Crystal & Symmetry & Case & experiment & Method & Remark & Result \\
\hline
SnAu$_{2}$InBi & P3m1 & - & - & MACE-MPA-0 (machine-learned potential) & - & elastic constant C44 2.51 GPa; Poisson's ratio (Hill average) 0.417; longitudinal speed of sound in a polycrystal 2.198 km/s; transverse speed of sound in a polycrystal 0.827 km/s; elastic Debye temperature 90.73 K \\
Mn$_{3}$CdO$_{4}$ & Pmmm & - & - & PBEsol+DMFT & not the ground state & largest lasting moment of a d shell in the paramagnet 4.864 μB; largest instantaneous moment of a d shell 4.878 μB \\
C$_{8}$H$_{8}$Br$_{4}$ & P2$_{1}$/c & at 1.5 GPa & - & HSE06+D3(BJ) & - & theoretical band gap 4.48 eV \\
Sc2MnFeIr2Al2 & P-4m2 & - & - & HSE06 & doubtful: it includes the strain energy of another functional's geometry & formation energy -0.66 eV/atom \\
AgSn$_{2}$Sb & R$\bar{3}$m & -1% biaxial strain in the (0001) plane & - & r²SCAN & - & lattice constant a 4.196 Å; lattice constant c 20.56 Å; density 7.424 g/cm³; mean distance to the nearest neighbour 2.932 Å; shortest distance from Ag to its first shell of neighbours 2.894 Å; longest distance from Ag to its first shell of neighbours 2.894 Å \\
MnFe$_{6}$ & C2/m & +3% uniaxial strain along [010], other dimensions held & - & MEAM (force field) & not the ground state & energy relative to the unstrained cell 7.651 meV/atom; uniaxial stress, positive in tension 6.545 GPa \\
scheelite-type BaWO$_{4}$ & I4$_{1}$/a & started as I41/a & bulk modulus 52 GPa (scheelite, 300 K, powder x-ray diffraction under pressure) & r²SCAN & - & bulk modulus 64 GPa \\
Cs2KHfOF5 & I4mm & - & - & LDA & doubtful & hole mass (harmonic mean over directions) 3.867 m_e \\
ordered Hf$_{0.25}$Zr$_{0.75}$CoPtIn & P$\bar{4}$3m & spins tetrahedral & - & PBEsol & - & net magnetic moment 0.00 μB/atom \\
GaAl$_{2}$As$_{3}$ & P3m1 & - & - & WC & - & theoretical band gap 0.99 eV \\
TaSn$_{4}$S$_{7}$Se$_{3}$ & P3m1 & - & - & HSE06+D3(BJ) & - & theoretical band gap 0.00 eV \\
NbNi$_{2}$Al$_{5}$ & I4/mmm & - & - & MACE-MPA-0 (machine-learned potential) & - & lowest optical phonon at the zone centre (negative if imaginary) 136.6 cm⁻¹ \\
W2FeB2 & P4/mbm & - & - & PET-OMat-S (machine-learned potential) & - & volume 10.6 Å³/atom \\
ZrGeO$_{4}$ & P4/nbm & - & - & PBEsol & doubtful & hole mass (harmonic mean over directions) 2.774 m_e \\
RuTi2O6 & P312 & +1.5% biaxial strain in the (0001) plane, other dimensions held & - & mBEEF & - & density of states within about 0.2 eV of the Fermi level 0.314 states/eV per atom; spin polarisation near the Fermi level -99.65 %; largest spin moment on one atom 1.379 μB \\
Sr3Cu2Fe2O5S2 & I4/mmm & +2% biaxial strain in the (001) plane & - & r²SCAN & - & strain normal to the (001) plane -1.915 % \\
Ga$_{2}$Al$_{4}$N$_{3}$P$_{3}$ & P3m1 & - & - & r²SCAN & - & volume 15.1 Å³/atom \\
Mg2Pb3S3Se2 & Imm2 & +1% biaxial strain in the (001) plane & - & PET-OMAD-S (machine-learned potential) & - & volume 24.0 Å³/atom \\
ordered Hf$_{0.5}$Zr$_{0.5}$V$_{3}$Ge$_{2}$ & Amm2 & -2.4% biaxial strain in the (001) plane & - & mBEEF & doubtful: the average over energy may be far from the value at the Fermi level itself, and can even change the other way & density of states within about 0.4 eV of the Fermi level 0.471 states/eV per atom \\
S & P3$_{1}$21 & - & - & LDA & doubtful: it relaxed to a cell whose proportions differ from the given one's by over 8% & lowest optical phonon at the zone centre (negative if imaginary) 168.8 cm⁻¹ \\
LaFeNb2O7Br & P4/mmm & - & - & PBEsol & - & formation energy -2.56 eV/atom \\
Co$_{6}$PtGe$_{4}$ & P3m1 & - & - & HSE06 & doubtful: this method may have relaxed the cell to another structure than the given one & net magnetic moment 0.83 μB/atom \\
YSeCl & Pmmn & - & - & r2SCAN+D3(BJ) & doubtful & hole mass (harmonic mean over directions) 0.723 m_e \\
Hf$_{2}$FeIr$_{3}$ & Cmmm & - & - & r²SCAN & - & density of states within about 0.2 eV of the Fermi level 0.463 states/eV per atom; spin polarisation near the Fermi level -41.16 %; shear modulus (Hill average) 81.77 GPa; Young's modulus (Hill average) 218.9 GPa; largest spin moment on one atom 2.933 μB; Poisson's ratio (Hill average) 0.339 \\